First-principles data

Formula & Symmetry & System & lab value & Theory & Remark & Result \\
\hline
hexagonal GeIn$_{2}$Ni$_{3}$ & P6/mmm & - & - & SevenNet-0 (machine-learned potential) & without LO-TO splitting & maximum zone-center phonon frequency (no LO-TO splitting) 246 1/cm \\
rhombohedral CaInSSe & R3m & - & - & HSE06 & - & B$_{0}$ 52 GPa \\
tetragonal Cd$_{3}$Mg$_{2}$SeTe$_{4}$ & I$\bar{4}$m2 & P = 2 GPa & - & r2SCAN & - & cell parameter a 4.507 angstrom; c 31.08 angstrom; calculated density 5.129 g/cc; mean nearest-neighbour (NN) spacing 2.720 angstrom; minimum first-shell coordination distance d$_{min}$ of Se 2.586 angstrom; longest center-to-vertex distance in the Se coordination polyhedron 2.586 angstrom \\
rhombohedral CaO$_{6}$Sc$_{2}$Sn & R3 & - & - & r2SCAN & - & formation energy per atom -3.13 eV atom⁻¹ \\
cubic Hf$_{3}$MgN & Pm$\bar{3}$m & - & - & N12 & - & ħω_p (directional average) 4.058 eV; (ρλ)_avg over directions 14.18 10⁻¹⁶ Ω m²; polycrystalline Poisson's ratio ν (Hill average) 0.264; v$_{L}$ (polycrystal) 4.855 km s⁻¹; transverse acoustic velocity v$_{T}$ in polycrystalline form 2.749 km s⁻¹; Debye temperature Θ$_{D}$ from the average sound velocity 353.2 K \\
SiC2As4 & Pn-3m & - & - & HSE06 & - & calculated band gap 0.00 eV \\
tetragonal Al$_{2}$Mn$_{3}$Nb & P4/mmm & - & - & r2SCAN & - & formation energy per atom -0.21 eV atom⁻¹ \\
tetragonal Cu$_{3}$S$_{4}$Ti & I$\bar{4}$2m & - & - & HSE06 & - & formation energy per atom -0.67 eV atom⁻¹ \\
trigonal As$_{3}$Ga$_{2}$In$_{2}$Sb & P3m1 & under uniaxial strain of +1.6% in the [1$\bar{1}$00] direction & - & PET-OMAD-S (machine-learned potential) & - & min. optical phonon freq. at Γ (imag. as negative) 29.07 1/cm \\
ZnZr3 & Pmm2 & - & - & rev-vdW-DF2 & - & mean magnitude of the group velocity on the Fermi surface 2.270 10⁵ m/s \\
InAlPSb & P3m1 & - & - & r2SCAN & - & min. optical phonon freq. at Γ (imag. as negative) 52.23 1/cm; Tr(κ$_{L}$)/3 at 300 K 33.29 W/m·K; lattice contribution to the thermal conductivity normal to the c axis at 300 K 35.05 W/m·K; lattice contribution to the c-axis thermal conductivity at 300 K 29.79 W/m·K; direction-averaged lattice contribution to the thermal conductivity at 300 K with every element isotopically pure 33.55 W/m·K \\
rhombohedral CIN & R3m & P = 4 GPa & - & PET-MAD-S 1.6+D3(BJ) (machine-learned potential) & - & min. optical phonon freq. at Γ (imag. as negative) 161.0 1/cm \\
tetragonal GeNiTi & P4/nmm & - & - & r2SCAN & - & V/N 13.9 A^3/atom \\
trigonal AlAs$_{3}$Ga$_{3}$P & P3m1 & under biaxial strain of +1% in the (0001) plane & - & PET-OMat-S+D3(BJ) (machine-learned potential) & without LO-TO splitting & maximum zone-center phonon frequency (no LO-TO splitting) 372 1/cm \\
tetragonal Ca$_{2}$O$_{6}$RuZn & I4/m & at the lattice parameters of Sr$_{2}$RuZnO$_{6}$ & - & optB86b-vdW & - & average DOS within approximately ±0.2 eV of the Fermi level 0.419 states/eV per atom; spin polarisation in the vicinity of the Fermi level 95.96 %; maximum local spin moment 1.282 μ_B \\
orthorhombic As$_{2}$Ga$_{3}$Sb & Pmn2$_{1}$ & - & - & r2SCAN & - & formation energy per atom -0.36 eV atom⁻¹ \\
monoclinic AsB$_{3}$PSb & Cm & - & - & optPBE-vdW & - & conduction-band effective mass 0.31 m_0 \\
orthorhombic CMo & Cmcm & at the lattice parameters of MoB & - & HISS & - & average DOS within approximately ±0.2 eV of the Fermi level 0.306 states/eV per atom; mean magnitude of the group velocity on the Fermi surface 7.604 10⁵ m/s \\
Janus SSeSn & P3m1 & under uniaxial strain of +2% in the [11$\bar{2}$0] direction & SSeSn (alloy, P-3m1): band gap 1.59 eV (nanostructure, diffuse reflectance) & PBEsol+D3(BJ) & - & calculated band gap 0.65 eV \\
monoclinic Ag$_{2}$HfIn & P2/m & - & - & PET-OMat-S (machine-learned potential) & - & min. optical phonon freq. at Γ (imag. as negative) 30.56 1/cm \\
tetragonal NiPt$_{2}$Ru$_{5}$ & I4/mmm & - & - & r2SCAN & - & average DOS within approximately ±0.2 eV of the Fermi level 1.194 states/eV per atom \\
tetragonal Au$_{2}$BaSn$_{2}$ & I4/mmm & - & - & r²SCAN+SOC & - & average DOS within approximately ±0.2 eV of the Fermi level 0.429 states/eV per atom \\
orthorhombic Ni$_{2}$W & Immm & - & - & r2SCAN & - & V/N 12.1 A^3/atom \\
tetragonal AgCsTe$_{2}$Zn & I$\bar{4}$m2 & - & - & mBEEF & - & directionally averaged hole effective mass (harmonic mean) 0.494 m_0 \\